Simulation summary

With G0W0@r2SCAN, we obtain for cesium tin iodide (Pnma, No. 62) (on the r2SCAN+rVV10 structure) (remark: it relaxed far from the starting structure) a calculated band gap of 1.53 eV.
Calculations on orthorhombic iodine (Cmce, No. 64) with r2SCAN yield a longitudinal wave velocity v<sub>l</sub> of 1.91 km/s, a transverse speed of sound of 1.14 km/s and a Debye characteristic temperature of 92.8 K. Measurements on I (Cmce) find a Debye temperature of 106 K (measured at about half the Debye temperature).
Calculations on Hg<sub>6</sub>Cs<sub>2</sub>S<sub>7</sub> (P4<sub>2</sub>nm, No. 102) with r2SCAN+rVV10 yield a formation energy per atom of -0.54 eV atom⁻¹.
Calculations on hcp magnesium with PBEsol, Reuss's bound at 300 K, on the crystal relaxed again in that yield a compression modulus of 34 GPa. Experiment gives Mg (P63/mmc) a bulk modulus of 36 GPa (polycrystal, 293 K).
Calculations on zinc-blende gallium antimonide (on the r2SCAN+rVV10 structure) with r2SCANh yield a calculated direct gap E<sub>g</sub>^dir of 0.95 eV. When it is measured, the band gap is 0.67 eV.
Calculations on chalcopyrite CuInS2 (I-42d) with vdW-DF-cx yield a cell volume per atom of 21.0 A^3/atom. Experimentally, it has a volume of 21.04 Å³/atom (diffraction).
Calculations on rhodium triarsenide (Im-3, No. 204) with rVV10 yield a G (polycrystalline average) of 67.6 GPa, an isotropic modulus of elasticity E of 167 GPa, a Poisson's ratio (polycrystalline average) of 0.238, a single-crystal elastic constant C11 of 204 GPa, a single-crystal elastic constant C12 of 58.0 GPa and a single-crystal elastic constant C13 of 58.0 GPa.
With BLYP, we obtain for FeB-type hafnium monosilicide a lattice parameter a of 7.016 Å, a lattice parameter b of 3.830 Å and a lattice constant c of 5.307 Å. In the lab, it shows a = 6.889, b = 3.772, c = 5.223 Å (diffraction, on the paper's own axes).
With evGW0, we obtain for CsCl-type cesium iodide (Pm-3m, No. 221) (on the r2SCAN+rVV10 structure) a calculated direct gap E<sub>g</sub>^dir of 6.67 eV. When it is measured, the band gap is 6.3 eV (B2 (CsCl-type)).
Calculations on B2 CoTi (Pm-3m, No. 221) with r2SCANh yield a single-crystal elastic constant C33 of 286 GPa, a single-crystal elastic constant C44 of 112 GPa and a single-crystal elastic constant C66 of 112 GPa. In the lab, it shows a C44 of 68 GPa (rectangular parallelepiped resonance).
With r2SCAN0, we obtain for Pb<sub>2</sub>VO<sub>8</sub>Se<sub>2</sub>Cl (P2<sub>1</sub>, No. 4) a formation energy per atom of -1.44 eV atom⁻¹.
With r2SCAN, we obtain for SrGa2O4 (P21/c) an ε<sub>inf</sub> of 3.17.
With AM05, we obtain for D03 Fe3Ga (Fm-3m) a compression modulus of 207 GPa.
Calculations on uvarovite (Cr<sub>2</sub>Ca<sub>3</sub>Si<sub>3</sub>O<sub>12</sub>) with vdW-DF-cx (remark: in its own antiferromagnetic order) yield a total magnetic moment per atom of 0.00 μ_B/atom.
With HSE06, we obtain for C15b Ni<sub>5</sub>Zr a total magnetic moment per atom of 0.34 μ_B/atom.
Calculations on Cu2ZnSiS4 (Pmn21) with HSE06 yield a calculated band gap of 2.64 eV. In the lab, it shows a band gap of 2.97 eV (wurtz-stannite, 300 K, indirect).
Calculations on Er211 (Pnma, No. 62) with r2SCAN+U (remark: 4f levels left out) yield a calculated direct gap E<sub>g</sub>^dir of 2.15 eV.
Calculations on cadmium chromium sulfide thiospinel with RPBE yield a lattice parameter a of 10.430 Å. Experiment gives it a = 10.21 Å (spinel).
With r2SCAN+D4, we obtain for rock-salt cobalt(II) oxide a lattice parameter a of 4.222 Å. In the lab, it shows a = 4.25 Å (rock salt).
Calculations on Ag<sub>2</sub>GeS<sub>3</sub> (Cmc2<sub>1</sub>, No. 36) with LDA yield a cell volume per atom of 20.8 A^3/atom. In the lab, it shows a volume of 22.06 Å³/atom (diffraction).
With vdW-DF-cx, we obtain for indium hydroxide (R-3, No. 148) a formation energy per atom of -1.28 eV atom⁻¹. When In(OH)3 (Im-3) is measured, the formation enthalpy is -895.4 kJ/mol, or -1.326 eV/atom (298 K).
With r2SCAN+rVV10, we obtain for wolframite-type manganese molybdate (remark: in its own antiferromagnetic order) a total magnetic moment per atom of 0.00 μ_B/atom.
Calculations on spinel zinc cobaltite with HSE06 yield a calculated band gap of 4.03 eV. In experiments on ZnCo2O4 (Fd-3m), the band gap is 1.3 eV (film, x-ray photoemission and absorption with optical spectroscopy).
With HSEsol, we obtain for rock-salt thulium monotelluride (Fm-3m, No. 225) (4f electrons in the valence) a formation energy per atom of -1.83 eV atom⁻¹.
With LDA, we obtain for wurtzite magnesium telluride a lattice parameter a of 4.512 Å and a lattice constant c of 7.332 Å. Experiment gives MgTe (P63mc) a = 4.53, c = 7.36 Å (wurtzite (B4)).
Calculations on Mn<sub>2</sub>Ti (P6<sub>3</sub>/mmc, No. 194) with r2SCAN+rVV10 yield a lattice parameter a of 4.956 Å and a lattice constant c of 7.867 Å. As measured, it has a = 4.826, c = 7.924 Å (MgZn2 type (C14)).
With r2SCAN-L, we obtain for carlinite (thallium(I) sulfide) a lattice parameter a of 12.428 Å and a lattice constant c of 19.120 Å. Experiment gives it a = 12.2, c = 18.17 Å (distorted anti-CdI2 type).
With optB88-vdW, we obtain for tetragonal scheelite bismuth vanadate a calculated band gap of 2.16 eV.
With rVV10, we obtain for barringerite (diiron phosphide) a lattice parameter a of 5.830 Å and a lattice constant c of 3.450 Å. When Fe2P (P-62m) is measured, a = 5.864, c = 3.46 Å (C22 type, X-ray diffraction).
With r2SCAN, we obtain for wurtzite cadmium selenide (P6<sub>3</sub>mc, No. 186) (remark: of the electrons alone, at long wavelengths) a n of 2.53 and a linear birefringence of 0.0158. Measurements on it find a refractive index of 2.45 and a size of the birefringence of 0.019 (single crystal, positive (ne > no)).
Calculations on magnesium chromite (Cmcm, No. 63) with LAK yield a formation energy per atom of -2.60 eV atom⁻¹. In the lab, MgCr2O4 (Fd-3m) shows a formation enthalpy of -1786.1 kJ/mol (298 K).
With optB88-vdW, we obtain for rock-salt neodymium nitride (remark: 4f levels left out) a calculated band gap of 0.00 eV.